r2SCAN meta-GGA gives Sc3Cu3SeS5 (P31m) a ΔHf of -1.48 eV atom⁻¹.

HSE06 hybrid DFT gives TaNb2VC2 (P3m1) (remark: doubtful: it includes the strain energy of another functional's geometry) a ΔHf of -0.65 eV atom⁻¹.

MS0 gives Au4Si (I-42m, No. 121) (remark: doubtful: it includes the strain energy of another functional's geometry) a ΔHf of -0.03 eV atom⁻¹.

BEEF-vdW gives Fe3Co3Ni2 (R-3m, No. 166) (remark: doubtful: it includes the strain energy of another functional's geometry) a ΔHf of 0.03 eV atom⁻¹.

r2SCAN meta-GGA predicts that Ta2W2Se7Te (Pm, No. 6) (remark: doubtful: it includes the strain energy of another functional's geometry) has a ΔHf of -0.68 eV atom⁻¹.

HSE06 hybrid DFT predicts that In3GaSc2P6 (C222, No. 21) has a ΔHf of -0.59 eV atom⁻¹.

r2SCAN meta-GGA predicts that Lu2Au2Sn (P42/mnm) has a ΔHf of -0.88 eV atom⁻¹.

r2SCAN meta-GGA predicts that Rh4Pt5 (I4/mmm, No. 139) has a ΔHf of -0.02 eV atom⁻¹.

r2SCAN meta-GGA gives Ag2AlGaSSe3 (P1, No. 1) a ΔHf of -0.67 eV atom⁻¹.

r2SCAN+rVV10 gives BaO6Br2 (C2/c, No. 15) a ΔHf of -0.87 eV atom⁻¹. Experiment gives BaO6Br2 (C2/c) a formation enthalpy of -752.7 kJ/mol (compiled standard thermochemical table).

DFT-LDA predicts that a free-standing 2D crystal of GaAlSeS (P3m1, No. 156) (1 layer) has a ΔHf of -0.74 eV atom⁻¹.

r2SCAN+SOC gives TiTa2W8 (C2/m) a ΔHf of -0.07 eV atom⁻¹.

SevenNet-l3i5 (machine-learned potential) gives BeZn3SeTe3 (Cm) a ΔHf of -0.48 eV atom⁻¹.

PET-OMat-S (machine-learned potential) gives K2PdTe2 (Immm) a ΔHf of -0.83 eV atom⁻¹.

MACE-MPA-0 (machine-learned potential) predicts that Pt5Ag3 (Cmmm, No. 65) has a ΔHf of 0.04 eV atom⁻¹.

r2SCAN meta-GGA gives Ga2SSeTe (Cc, No. 9) a ΔHf of -0.62 eV atom⁻¹.

HSE06 hybrid DFT predicts that ZrTiZn4Al10 (P-1, No. 2) has a ΔHf of -0.18 eV atom⁻¹.

r2SCAN meta-GGA predicts that K2NiF6 (Fm-3m) has a ΔHf of -2.50 eV atom⁻¹. Experiment gives K2NiF6 (Fm-3m) a formation enthalpy of -1963 kJ/mol, or -2.261 eV per atom (at 298 K, by solution calorimetry).

SevenNet-l3i5 (machine-learned potential) gives KNaTlPO4 (I-4) a ΔHf of -1.95 eV atom⁻¹.

AM05 predicts that Nb6AlSn (Pm-3) (remark: doubtful: it includes the strain energy of another functional's geometry) has a ΔHf of -0.20 eV atom⁻¹.

r2SCAN meta-GGA gives Co2Al5 (P6_3/mmc, No. 194) a ΔHf of -0.42 eV atom⁻¹. As measured, it has a formation enthalpy of -0.434 eV/atom (298 K).

DFT-LDA predicts that Ti4Ag4Cu4Al3Ga (P-43m, No. 215) (remark: doubtful: it includes the strain energy of another functional's geometry) has a ΔHf of -0.16 eV atom⁻¹.

HSE06 hybrid DFT gives CaLa2P (R-3m, No. 166) (remark: doubtful: it includes the strain energy of another functional's geometry) a ΔHf of -0.86 eV atom⁻¹.

PET-OMAD-S (machine-learned potential) gives LaAu2 (Imma, No. 74) (remark: doubtful: it relaxed to a cell whose proportions differ from the given one's by over 8%) a ΔHf of -0.82 eV atom⁻¹.